Computed values

When copper(II) metasilicate in #60 is calculated with r2SCAN+U, the volume is 11.1 Å³/atom. In the lab, CuSiO3 (R-3) shows a volume of 15.50 Å³/atom (diffraction).
We ran r2SCAN on Pd7Pt6Cu19 intermetallic in #225 and found that its volume is 13.0 Å³/atom.
We ran r2SCAN+rVV10 on Be2CON2 in Pnma and found that its volume is 8.9 Å³/atom.
We ran r2SCAN on TiCr2In in P42/mmc (no spin) and found that its volume is 15.1 Å³/atom.
When CaSn(CO3)2 in P21 is calculated with r2SCAN, the volume is 12.8 Å³/atom.
When Mo7B2 in P-4m2 is calculated with r2SCAN, the volume is 13.3 Å³/atom.
When Fe4Ir3Ga in R-3m is calculated with r2SCAN, the volume is 13.3 Å³/atom.
When manganese tantalum niobium sulfide (MnTa19Nb4S16) in #6 is calculated with LDA, the volume is 17.2 Å³/atom.